DFT results

MACE-MPA-0 (machine-learned potential) predicts that Bi₂LaY (space group R3̄m) (+1% (101̄0) biaxial strain) (remark: without LO-TO splitting) has a maximum zone-center phonon frequency (no LO-TO splitting) of 152 cm^-1.

DFT (r2SCAN) predicts that Ba2MgBi2 (space group Cmc21) has a harmonic mean of the directional hole effective masses of 0.259 m_e.

DFT (r2SCAN) gives Hf3ZrC2N2 (space group P-6m2) a ΔEf of -1.39 eV/atom.

hybrid DFT (HSE06) predicts that S₂SeZn₃ (space group I4̄m2) has a calculated band gap Eg of 2.95 eV.

DFT (r2SCAN) predicts that Au₃PbSr₂ (space group R3̄m) (fixed Sr₂Au₃Ge cell) has a frequency of the lowest Γ-point optical mode (negative values denote imaginary frequencies) of 34.00 cm^-1.

r²SCAN+SOC gives As₂CaLaPd₂ (space group C2/m) a density of states within about 0.4 eV of the Fermi energy of 0.325 states/eV per atom.

DFT (r2SCAN) gives ZrW2Mo5 (space group I4/mmm) a mean atomic volume of 16.3 Å³/atom.

PET-OMAD-S+D3(BJ) (machine-learned potential) gives Ba₂CdH₆ (space group Fm3̄m) a G_VRH of 25.79 GPa, a VRH Young's modulus of 63.87 GPa, a C11 of 69.94 GPa, a C12 of 26.08 GPa, a C44 of 28.73 GPa and an isotropic Poisson ratio (VRH) of 0.238.

MACE-MPA-0+D3(BJ) (machine-learned potential) gives NaCa2AsO (space group P4/mmm) (remark: without LO-TO splitting) a maximum zone-center phonon frequency (no LO-TO splitting) of 456 cm^-1.

hybrid DFT (HSE06) gives BiCdClO₂ (space group P2₁/m) a calculated min. direct gap of 4.283 eV.

DFT (r2SCAN) gives In2GaAl2N5 (space group I-4m2) (remark: without LO-TO splitting) a maximum zone-center phonon frequency (no LO-TO splitting) of 738 cm^-1.

DFT (r2SCAN) gives AgCo₃Mo₂ (space group P6̄m2) (fixed Mo₂Co₃Ni cell) (remark: without LO-TO splitting) a maximum zone-center phonon frequency (no LO-TO splitting) of 296 cm^-1.

r²SCAN+D3(BJ) gives Mo₂S₄Te₂W (space group Cm) a mean atomic volume of 20.5 Å³/atom.

GW (G0W0 from r²SCAN) gives Bi₂Mg₂Sr (space group I4/mmm) (+1% (001) biaxial strain) a calculated band gap Eg of 0.49 eV.

r²SCAN+rVV10 gives Ba₆Ca₂SrZn₃ (space group Cmm2) (+3% (001) biaxial strain) (remark: doubtful) a strain energy of 7.363 meV/atom.

DFT (PBEsol) predicts that Al₃GaIn₂P₄Sb₂ (space group Cm) has a mean atomic volume of 24.6 Å³/atom.

DFT (PBEsol) predicts that AlGa₂InO₆ (space group R3̄) has an incompressibility of 177 GPa.

hybrid DFT (HSE06) gives Sr3CuAg2As3 (space group R32) (remark: without LO-TO splitting) a maximum zone-center phonon frequency (no LO-TO splitting) of 212 cm^-1.

DFT (r2SCAN) predicts that LaNi₂Si₂ (space group I4/mmm) has a cell parameter along the c axis of 9.677 Å. In the lab, LaNi2Si2 (I4/mmm) shows a = 4.112, c = 9.712 Å (polycrystal, Guinier powder X-ray diffraction).

DFT (r2SCAN) predicts that N₅Ta₃ (space group Cmcm) has an ε(0) of 42.6.

LC-ωPBE predicts that La2GeMoO8 (space group I-4) has a mean atomic volume of 13.5 Å³/atom.

hybrid DFT (HSE06) gives CSi (space group P6̄m2) ([0001] axis strained uniaxially by -2%) a calculated band gap Eg of 2.52 eV. As measured, unstrained CSi (6H, P63mc) has a band gap of 3.0 eV (300 K).

optPBE-vdW predicts that Li₄Na₂PSb (space group Pmm2) has a ΔEf of -0.58 eV/atom.

DFT (PBEsol) gives ScTl2InCl6 (space group R3) (+1.5% uniaxial strain along [1-100]) an ε(0) of 14.6.